Computed values

## Zn2BeSSe2 in P3m1
GW (G₀W₀@PBE) results
calculated direct band gap: 3.026 eV

## anti-K2NiF4-type Ca4P2O
PBE results
hole effective mass (harmonic mean over directions): 0.535 m0

## chromium selenide Cr3Se4, atomically thin sheet
PW91 results
density of electronic states g(E) within roughly 0.2 eV on either side of the Fermi level: 0.473 states/eV per atom
spin polarisation in the vicinity of the Fermi level: 93.58 %
largest atomic spin magnetic moment: 3.345 μB

## Nb2AsP in Imm2, -0.8% biaxial strain in the (001) plane
vdW-DF-C09 results
mean atomic volume: 16.5 Å^3/atom

## barium aluminum silicide Ba3Al2Si2 in Immm, +1% biaxial strain in the (001) plane
r2SCAN results
unit-cell parameter a: 4.349 Å
unit cell dimension b: 5.192 Å
unit cell dimension c: 19.83 Å
volumetric mass density: 3.873 g/cc
mean nearest-neighbor separation: 2.984 Å
shortest bond length from Al to its first coordination sphere: 2.560 Å
experiment: Ba3Al2Si2 (Immm): a = 4.204, b = 5.081, c = 19.57 Å (diffraction, on the paper's own axes)

## Ba2ZrPbO6 in Fm-3m, -3% biaxial strain in the (001) plane, other dimensions held
PBE+rVV10L results
remark: doubtful
hole effective mass (harmonic mean over directions): 1.182 m0

## indium aluminum selenide InAlSe3 in P6_3/mmc
PBEsol results
Hill-averaged shear modulus GH: 21.60 GPa
E_VRH: 58.28 GPa
C11: 86.96 GPa
C12: 66.67 GPa
C13: 36.09 GPa
C33: 128.8 GPa

## Pb2SbVO6 in Pmm2
PBE results
mean atomic volume: 16.2 Å^3/atom